DFT results

Sr6Nb2O11 [P1] | r2SCAN+rVV10 | volume: 16 Å^3/atom
rhombohedral Mg18GeSe6S13 [R3] | r2SCAN+rVV10 | volume: 18 Å^3/atom
tetragonal VDyO4 [I41/amd] | DFT (r2SCAN) | volume: 13 Å^3/atom; vs measured: volume = 13.34 Å³/atom (diffraction)
triclinic Zn2P2S6 [P-1] | hybrid DFT (HSE06) | volume: 24 Å^3/atom
trigonal CoNi3Te8 [P-3m1] | DFT (r2SCAN) | volume: 24 Å^3/atom
tetragonal SnGa2MgLi4O8 [P43] | DFT (r2SCAN) | volume: 9 Å^3/atom
BiGaTeO6 [P-31c] | DFT (r2SCAN) | volume: 13 Å^3/atom
Ti20PtCu16P24Te8 [P-3m1] | DFT (r2SCAN) | volume: 17 Å^3/atom
Cs2Ge2Se5 [I-42m] | r2SCAN+rVV10 | volume: 36 Å^3/atom
triclinic Zn11Cs8GeS16 [P1] | DFT (r2SCAN) | volume: 26 Å^3/atom
tetragonal ordered FeGe0.5Si0.5 [P4/mmm] | DFT (r2SCAN) | volume: 11 Å^3/atom
tetragonal Al7BiAg16B8Se32 [P-4] | r2SCANh | volume: 22 Å^3/atom